DFT results

formula  space group  method  remark  result  lab value
InScN2  P4/mmm, No. 123  GGA-PBE  -  modulus of rigidity (Hill average) 111.4 GPa; polycrystalline Young's modulus (Hill) 276.4 GPa; c11 354.1 GPa; c12 67.01 GPa; c13 120.0 GPa  -
Na2Li2SSe  R3m, No. 160  DFT-LDA  -  modulus of rigidity (Hill average) 16.09 GPa; polycrystalline Young's modulus (Hill) 41.94 GPa; c11 55.65 GPa; c12 24.85 GPa; c13 26.42 GPa  -
rock-salt LiCl  -  GGA-PBE  -  modulus of rigidity (Hill average) 23.29 GPa; polycrystalline Young's modulus (Hill) 56.42 GPa; polycrystalline Poisson's ratio ν (Hill average) 0.211; polycrystalline P-wave velocity 5.588 km/s; transverse wave speed cT in a polycrystalline solid 3.383 km/s  shear modulus 19.23 GPa (rock salt, 295 K, Hill average of single-crystal constants, ultrasonic pulse), Young's modulus 47.97 GPa (NaCl structure, polycrystal, 298 K, Voigt-Reuss-Hill average of single-crystal constants, from single-crystal elastic constants), Poisson's ratio 0.245 (298 K), longitudinal speed of sound 5.26 km/s (298 K), transverse speed of sound 3.046 km/s (rock salt, 295 K, Hill average of single-crystal constants, ultrasonic pulse)
ZrWMo2N4  P-3m1, No. 164  SevenNet-l3i5 (machine-learned potential)  -  modulus of rigidity (Hill average) 97.87 GPa; polycrystalline Young's modulus (Hill) 271.1 GPa; c11 477.1 GPa; c12 305.7 GPa; c13 345.8 GPa; c33 666.9 GPa  -
LiMgSn  P63/mmc, No. 194  PET-OMAD-S (machine-learned potential)  -  modulus of rigidity (Hill average) 16.39 GPa; polycrystalline Young's modulus (Hill) 42.70 GPa; c11 65.99 GPa; c12 42.48 GPa; c13 10.56 GPa; c33 69.07 GPa  -
Pt2Hg3Sn  R3m, No. 160  PET-MAD-S 1.6 (machine-learned potential)  -  modulus of rigidity (Hill average) 10.11 GPa; polycrystalline Young's modulus (Hill) 29.24 GPa; c11 107.4 GPa; c12 89.43 GPa; c13 82.51 GPa; c33 100.7 GPa  -
LaMnFe  Imma  MACE-MPA-0 (machine-learned potential)  -  modulus of rigidity (Hill average) 17.21 GPa; polycrystalline Young's modulus (Hill) 48.06 GPa  -
AgPtCu  P3m1  EAM (force field)  -  modulus of rigidity (Hill average) 50.68 GPa; polycrystalline Young's modulus (Hill) 136.4 GPa; c11 256.2 GPa; c12 131.8 GPa; c13 88.23 GPa; c33 213.9 GPa  -
SnSi7C8  Cm, No. 8  MACE-MPA-0+D3(BJ) (machine-learned potential)  -  modulus of rigidity (Hill average) 142.9 GPa; polycrystalline Young's modulus (Hill) 349.6 GPa; polycrystalline Poisson's ratio ν (Hill average) 0.223; theoretical Vickers hardness (Hv, empirical model) 21.57 GPa; polycrystalline P-wave velocity 10.15 km/s; transverse wave speed cT in a polycrystalline solid 6.055 km/s  -
Fe  Fm-3m  PET-OMat-S (machine-learned potential)  -  modulus of rigidity (Hill average) 99.82 GPa; polycrystalline Young's modulus (Hill) 229.0 GPa; total energy with respect to the body-centered cubic phase 100.2 meV/atom  Fe (Im-3m): shear modulus 80.26 GPa (298 K), Young's modulus 205 GPa (polycrystal, mean of compiled measurements)
CoPtNi2  Cmmm, No. 65  PET-OMat-S (machine-learned potential)  -  modulus of rigidity (Hill average) 96.36 GPa; polycrystalline Young's modulus (Hill) 248.9 GPa; polycrystalline Poisson's ratio ν (Hill average) 0.291; polycrystalline P-wave velocity 5.096 km/s; transverse wave speed cT in a polycrystalline solid 2.764 km/s; elastic-constant Debye temperature TD 398.6 K  -
Cu2ReMoO6  R-3  MACE-MPA-0 (machine-learned potential)  -  modulus of rigidity (Hill average) 46.67 GPa; polycrystalline Young's modulus (Hill) 128.0 GPa; c11 240.3 GPa; c12 148.8 GPa; c13 132.3 GPa; c33 200.9 GPa  -
ZrTe5  Cmcm, No. 63  r2SCAN+rVV10  -  modulus of rigidity (Hill average) 11.66 GPa; polycrystalline Young's modulus (Hill) 30.21 GPa; polycrystalline Poisson's ratio ν (Hill average) 0.296  Young's modulus 110 GPa (orthorhombic, single crystal, 298 K, approximate value, flexural mode, vibrating reed)
K4PCl  R-3m, No. 166  GGA-PBEsol  -  modulus of rigidity (Hill average) 6.20 GPa; polycrystalline Young's modulus (Hill) 15.68 GPa; c11 24.05 GPa; c12 8.87 GPa; c13 6.65 GPa; c33 12.73 GPa  -
Co3Al4  C2/m, No. 12  MEAM (force field)  doubtful: it relaxed to a cell whose proportions differ from the given one's by over 8%  modulus of rigidity (Hill average) 54.97 GPa; polycrystalline Young's modulus (Hill) 142.3 GPa  -
Ag2Sc2TeSe3  Fmm2, No. 42  r²SCAN  -  modulus of rigidity (Hill average) 8.15 GPa; polycrystalline Young's modulus (Hill) 23.15 GPa; polycrystalline Poisson's ratio ν (Hill average) 0.420; polycrystalline P-wave velocity 3.522 km/s; transverse wave speed cT in a polycrystalline solid 1.305 km/s  -